MgPt (P213), compare: structure by DFT-PBEsol -> V0 (PBEsol) 15.88 Å³/atom, formation energy calculated with the PBEsol functional -0.658 eV per atom [lab value: formation enthalpy = -157 kJ/mol (give or take 0.022, at 298 K, by solution calorimetry)]
BaSn3 (P63/mmc), compare: mixture by DFT-PBEsol -> V0 (PBEsol) 30.41 Å³/atom, formation energy calculated with the PBEsol functional -0.526 eV per atom [lab value: volume = 30.93 Å³/atom (120 K, diffraction), formation enthalpy = -46.5 kcal/mol (298 K)]
PbSnTe4 (P3m1), compare: mixture by DFT-PBEsol -> V0 (PBEsol) 31.15 Å³/atom, formation energy calculated with the PBEsol functional -0.108 eV per atom
half-Heusler ZrRuSb, compare: mixture by DFT-PBEsol -> V0 (PBEsol) 20.53 Å³/atom, formation energy calculated with the PBEsol functional -0.567 eV per atom
BaGe3 (P63/mmc), compare: mixture by DFT-PBEsol -> V0 (PBEsol) 24.59 Å³/atom, formation energy calculated with the PBEsol functional -0.436 eV per atom
Fe2P-type Pt2Ge (P-62m), compare: structure by DFT-PBEsol -> V0 (PBEsol) 15.21 Å³/atom, formation energy calculated with the PBEsol functional -0.377 eV per atom
WTcIr2 (Pmm2), compare: structure by DFT-PBEsol -> V0 (PBEsol) 14.30 Å³/atom, formation energy calculated with the PBEsol functional -0.345 eV per atom
Li2TmTl5 (P4/mmm), compare: mixture by DFT-PBEsol (remark: 4f levels left out) -> V0 (PBEsol) 22.73 Å³/atom, formation energy calculated with the PBEsol functional -0.234 eV per atom
LiCa2NpO6 (P21/c), compare: mixture by DFT-PBEsol -> V0 (PBEsol) 12.69 Å³/atom, formation energy calculated with the PBEsol functional -2.777 eV per atom